Within DFT-PBEsol, a B-for-Si substitution (next to 2 Ge and 2 Si) in orthorhombic ordered Si0.5Ge0.25Sn0.25 [Pmm2] (under +1.5% of biaxial strain in the (001) plane ({001} on the underlying tetragonal axes), 25% B) is found to have an a-axis length of 4.117 Å, a cell length b of 4.142 Å, a length of lattice vector c of 5.383 Å, a ⟨dNN⟩ (dopant site, 4-fold coordination) of 2.144 Å and a volume change per atom of -5.704 %. Experiment gives MnB (Cmcm) a = 3.01, b = 7.639, c = 2.942 Å (single crystal, single-crystal X-ray diffraction, on the paper's own axes). Within DFT-r2SCAN, MnB [Cmcm] is found to have an a-axis length of 2.973 Å, a cell length b of 7.623 Å and a length of lattice vector c of 2.945 Å. Within DFT-r2SCAN, tetragonal AuGa4Ge3Sr2 [P-4m2] is found to have an a-axis length of 4.615 Å and a length of lattice vector c of 10.20 Å. A N-for-S substitution (site 1 of 3) in trigonal Pb5S3Se3Sn [P3m1] (1 in 9) was studied in DFT-r2SCAN, where its a-axis length equals 4.278 Å, its length of lattice vector c equals 20.91 Å, its ⟨dNN⟩ (dopant site, 6-fold coordination) equals 2.820 Å and its volume change per atom equals -0.330 %. C substituting for S in Cu3AsS4 [P-43m] (1 in 16) was studied in DFT-r2SCAN, where its a-axis length equals 5.207 Å, its ⟨dNN⟩ (dopant site, 4-fold coordination) equals 1.913 Å and its volume change per atom equals -2.813 %. Within DFT-r2SCAN, a Cd-for-Pd substitution (site 4 of 4) in tetragonal InNb2Pd9 [P4/mmm] (1 in 18) is found to have an a-axis length of 3.960 Å, a length of lattice vector c of 12.10 Å, a ⟨dNN⟩ (dopant site, 12-fold coordination) of 2.861 Å and a volume change per atom of 1.565 %. Within DFT-r2SCAN, P substituting for C (site 2 of 4) in Ta3Nb4C7 [R-3m] (14.3% P) is found to have an a-axis length of 3.189 Å, a length of lattice vector c of 56.81 Å, a ⟨dNN⟩ (dopant site, 6-fold coordination) of 2.631 Å and a volume change per atom of 6.422 %. Within DFT-r2SCAN, a Sn-for-Ga substitution (12-fold site) in cubic Ga12PtY4 [Im-3m] (1 in 24) is found to have an a-axis length of 8.618 Å, a ⟨dNN⟩ (dopant site, 12-fold coordination) of 3.010 Å and a volume change per atom of 1.625 %. An Ag-for-Mg substitution in tetragonal magnesium germanium arsenide [I-42d] (1 in 10) was studied in DFT-r2SCAN, where its a-axis length equals 5.972 Å, its length of lattice vector c equals 11.01 Å, its ⟨dNN⟩ (dopant site, 4-fold coordination) equals 2.573 Å and its volume change per atom equals -0.321 %. A Mo-for-vanadium substitution (6-fold site) in hexagonal NbV2 [P6_3/mmc] (12.5% Mo) was studied in DFT-r2SCAN, where its a-axis length equals 5.149 Å, its length of lattice vector c equals 8.012 Å, its ⟨dNN⟩ (dopant site, 6-fold coordination) equals 2.527 Å and its volume change per atom equals 1.720 %. Within DFT-r2SCAN, RbGaBiH [P3m1] is found to have an a-axis length of 4.514 Å and a length of lattice vector c of 6.309 Å. Within DFT-HSE06, orthorhombic ordered Cd0.75Hg0.25Se [Pmc2_1] is found to have an a-axis length of 8.705 Å, a cell length b of 7.537 Å, a length of lattice vector c of 7.105 Å, a ρ_calc of 6.083 g/cm^3, a mean nearest-neighbour distance of 2.661 Å and a shortest interatomic contact of 2.658 Å. Within DFT-r2SCAN, a Ge-for-As substitution (next to 4 Al) in orthorhombic Al3As3GaP [Amm2] (1 in 18) is found to have an a-axis length of 3.979 Å, a cell length b of 7.976 Å, a length of lattice vector c of 11.23 Å, a ⟨dNN⟩ (dopant site, 4-fold coordination) of 2.432 Å and a volume change per atom of 0.232 %. Within DFT-PBEsol, Sr6Zn5Al [Cmmm] is found to have an a-axis length of 5.388 Å, a cell length b of 16.17 Å and a length of lattice vector c of 7.794 Å. Within DFT-HSE06, an Al-for-In substitution (site 1 of 2) in triclinic In2S5Sn [P1] (1 in 8) is found to have an a-axis length of 6.368 Å, a cell length b of 6.473 Å, a length of lattice vector c of 6.820 Å, a ⟨dNN⟩ (dopant site, 4-fold coordination) of 2.281 Å and a volume change per atom of -2.138 %. Within DFT-r2SCAN, trigonal N7Nb2Ti3W2 [P3m1] is found to have an a-axis length of 2.889 Å and a length of lattice vector c of 19.66 Å. Within DFT-PBEsol, cubic CoGaIrSc [F-43m] is found to have an a-axis length of 6.058 Å, a ρ_calc of 10.93 g/cm^3, a mean nearest-neighbour distance of 2.623 Å and a shortest interatomic contact of 2.623 Å. A C-for-O substitution (3-fold site) in M-yttrium tantalate [C2/c] (6.25% C) was studied in DFT-HSE06, where its a-axis length equals 7.050 Å, its cell length b equals 11.01 Å, its length of lattice vector c equals 5.072 Å, its d_avg (doped site to nearest atom) equals 2.107 Å and its volume change per atom equals 0.866 %. Within DFT-r2SCAN, Se substituting for Te (next to 2 Mg and 2 Zn) in MgCdZnTe3 [Imm2] (1 in 15) is found to have an a-axis length of 4.473 Å, a cell length b of 4.474 Å, a length of lattice vector c of 19.16 Å, a ⟨dNN⟩ (dopant site, 4-fold coordination) of 2.568 Å and a volume change per atom of -1.527 %. Within DFT-r2SCAN, C substituting for B in W3B2 [P4/mbm] (1 in 12) is found to have an a-axis length of 6.040 Å, a length of lattice vector c of 3.140 Å, a d_avg (doped site to nearest atom) of 2.309 Å and a volume change per atom of -0.181 %. Within DFT-PBEsol, tetragonal FeHf2PtSb2 [I-42d] is found to have an a-axis length of 6.190 Å, a length of lattice vector c of 12.24 Å, a ρ_calc of 12.06 g/cm^3, a mean nearest-neighbour distance of 2.629 Å and a shortest interatomic contact of 2.599 Å. Within DFT-PBEsol, monoclinic Al3AuLa3 [C2/m] is found to have an a-axis length of 10.79 Å, a cell length b of 4.719 Å and a length of lattice vector c of 13.68 Å. Within DFT-HSE06, Ta substituting for Te in Li2SiTeO6 [R3] (1 in 7) is found to have an a-axis length of 4.899 Å, a length of lattice vector c of 14.31 Å, a ⟨dNN⟩ (dopant site, 6-fold coordination) of 1.969 Å and a volume change per atom of 0.344 %. A Lu-for-Ba substitution in trigonal Ba3Bi2Na3Sb [P31m] (1 in 9) was studied in DFT-r2SCAN (remark: doubtful), where its a-axis length equals 8.553 Å. In the lab, Cl2CoH6N2 (Imma) shows a = 7.403, b = 7.991, c = 8 Å (diffraction, on the paper's own axes). orthorhombic Cl2CoH6N2 [Imma] was studied in DFT-PBEsol, where its a-axis length equals 7.149 Å, its cell length b equals 7.697 Å and its length of lattice vector c equals 7.683 Å. Experimentally, CaIn4Ni (Cmcm) has a = 4.401, b = 16.549, c = 7.294 Å (diffraction, on the paper's own axes). Within DFT-r2SCAN, orthorhombic CaIn4Ni [Cmcm] is found to have an a-axis length of 4.407 Å, a cell length b of 16.65 Å, a length of lattice vector c of 7.316 Å, a ρ_calc of 6.904 g/cm^3, a mean nearest-neighbour distance of 2.786 Å and a shortest interatomic contact of 2.558 Å. A Cs-for-Rb substitution in rhombohedral Br6LaRbTl2 [R3] (1 in 4) was studied in DFT-r2SCAN, where its a-axis length equals 8.338 Å, its length of lattice vector c equals 21.16 Å, its ⟨dNN⟩ (dopant site, 6-fold coordination) equals 3.570 Å and its volume change per atom equals 0.986 %. Ta3Fe [Pm-3n] was studied in DFT-r2SCAN, where its a-axis length equals 5.048 Å, its ρ_calc equals 15.46 g/cm^3, its mean nearest-neighbour distance equals 2.598 Å and its average nearest-neighbor distance around Ta (CN = 14) equals 2.933 Å. Mg15CuSi8 [Cm] was studied in DFT-r2SCAN, where its a-axis length equals 13.92 Å, its cell length b equals 8.259 Å and its length of lattice vector c equals 10.54 Å. tetragonal Ba4Ca3Mg [P4/mmm] was studied in DFT-PBEsol, where its a-axis length equals 4.416 Å and its length of lattice vector c equals 19.24 Å. Within r2SCAN+D3(BJ), monoclinic Nb2Te6Zr [C2/m] is found to have an a-axis length of 14.90 Å, a cell length b of 3.705 Å, a length of lattice vector c of 9.489 Å, a ρ_calc of 6.973 g/cm^3, a mean nearest-neighbour distance of 2.770 Å and a β (conventional cell) of 108.6 deg. Within DFT-r2SCAN, tetragonal nickel cobalt sulfide [I4_1/amd] is found to have an a-axis length of 6.572 Å and a length of lattice vector c of 9.298 Å.